crystal  space group  method  bulk modulus B [GPa]  expt.
cubic FeTiSb  No. 216  r²SCAN  102  -
MnSnO4  P21/c  r2SCAN+U  216  -
orthorhombic Th2COTe  No. 66  r2SCAN+rVV10  81  -
Mn4Co3Ge  P-6m2  r²SCAN  92  -
monoclinic OsYO4  No. 13  r²SCAN  141  -
triclinic RuY3GdCl5  No. 1  r2SCAN+U  21  -
KCuNiF6  P4/nmm  r2SCAN+U  95  -
tetragonal V5B2As  No. 140  r²SCAN  237  -
MnCo8  I4/mmm  r²SCAN  195  -
rhombohedral Fe11O16  No. 166  r2SCAN+U  178  -
Be2Co(BO3)2  R-3  r2SCAN+U+rVV10  89  -
LiPbNdIrO6  P21  r²SCAN  48  -
Co4PdZn5  P21  PBEsol  162  -
cubic Ti3MgO4  No. 221  r2SCAN+U  167  -
rhombohedral Ce2BaO2N2  No. 166  r²SCAN  133  -
orthorhombic Sn2InSb  No. 51  r2SCAN+rVV10  42  -
CuRh2O4  Pnma  r2SCAN+U  214  -
rhombohedral Al3Ni4Sc  No. 166  r²SCAN  154  -
orthorhombic NiTaB  No. 59  r²SCAN  288  -
BaFe2Al9  P6/mmm  r²SCAN  79  bulk modulus = 75 GPa (295 K, synchrotron powder XRD to 7 GPa)
monoclinic Li3Mn2C3O9F  No. 9  r2SCAN+U  68  -
orthorhombic CoNbB  No. 62  r²SCAN  272  -
hexagonal Al2BeLiSb3  No. 173  r²SCAN  54  -
rhombohedral InHgSbTe  No. 160  r2SCAN+rVV10  36  -
Nb4Fe5Sb4  P-43m  r²SCAN  160  -
cubic V6AsP  No. 210  r²SCAN  216  -
tetragonal Cr2GeO6  No. 136  r2SCAN+U  250  -
rhombohedral ZrFe5O8  No. 160  r²SCAN  178  -
CuAl2-type Sn2Fe  -  r²SCAN  82  -
monoclinic CoBiO3  No. 9  r2SCAN+U  102  -
monoclinic MoF4  No. 15  r2SCAN+U+rVV10  27  -
Ta24Os5Au3  C222  r²SCAN  242  -